Simulation summary

Ca₁₂PdV₇O₃₂ (P1) was studied in r2SCAN (remark: the magnetic order is undecided), where its maximum magnetic moment on an individual atom equals 0.25 μB, its μ_0M equals 0.02 T and its FM stabilisation energy against the most favourable competing order equals 0.0 meV per magnetic atom. Within r2SCAN, CePdCuSi2 (I-4m2) is found to have a maximum magnetic moment on an individual atom of 0.80 μB, a μ_0M of 0.00 T and an abs(P(E_F)) of 0.00 %. Within r2SCAN, Sr₇Cu₁₆TiO₂₄ (Cm) (remark: the magnetic order is undecided) is found to have a maximum magnetic moment on an individual atom of 0.51 μB and a μ_0M of 0.00 T. yavapaiite-type BaMo(PO₄)₂ was studied in r2SCAN+U, where its maximum magnetic moment on an individual atom equals 1.10 μB, its μ_0M equals 0.00 T and its FM stabilisation energy against the most favourable competing order equals -7 meV per magnetic atom. Experiment gives BaMo(PO4)2 (C2/m) an ordered moment of 1.42 μB (for Mo, with a calculated covalent form factor, at 1.5 K, by neutron diffraction, on a powder). Within r2SCAN, Cd₆FeO₈ (I4/mmm) (remark: the magnetic order is undecided) is found to have a maximum magnetic moment on an individual atom of 3.16 μB, a μ_0M of 0.00 T and a FM stabilisation energy against the most favourable competing order of 0.0 meV per magnetic atom. Co3Sn5Ge (C2/m) was studied in r2SCAN, where its maximum magnetic moment on an individual atom equals 0.91 μB, its μ_0M equals 0.12 T, its abs(P(E_F)) equals 20 % and its FM stabilisation energy against the most favourable competing order equals 15 meV per magnetic atom. Within r2SCAN+rVV10, Gd₅Sb₃ (P6₃/mcm) is found to have a maximum magnetic moment on an individual atom of 7.55 μB, a μ_0M of 1.98 T, an abs(P(E_F)) of 3 % and a FM stabilisation energy against the most favourable competing order of 23 meV per magnetic atom. Within r2SCAN+rVV10, PaFeSb2 (P4/nmm) (remark: the magnetic order is undecided) is found to have a maximum magnetic moment on an individual atom of 2.26 μB, a μ_0M of 0.00 T, an abs(P(E_F)) of 0.00 % and a FM stabilisation energy against the most favourable competing order of -2 meV per magnetic atom. Within r2SCAN, Y24Al7WO48 (P1) (remark: the magnetic order is undecided) is found to have a maximum magnetic moment on an individual atom of 0.86 μB and a μ_0M of 0.03 T. ordered Zr₀.₅Ti₁.₅Ge (I4mm) was studied in r2SCAN, where its maximum magnetic moment on an individual atom equals 0.72 μB, its μ_0M equals 0.00 T, its abs(P(E_F)) equals 0.00 % and its FM stabilisation energy against the most favourable competing order equals -10 meV per magnetic atom. ScMnPt2 (P4/mmm) was studied in r2SCAN, where its maximum magnetic moment on an individual atom equals 4.02 μB, its μ_0M equals 0.00 T, its abs(P(E_F)) equals 0.00 % and its FM stabilisation energy against the most favourable competing order equals -91 meV per magnetic atom. Within r2SCAN, Na2PbNiO4 (P2/m) is found to have a maximum magnetic moment on an individual atom of 1.65 μB, a μ_0M of 0.00 T and a FM stabilisation energy against the most favourable competing order of -5 meV per magnetic atom.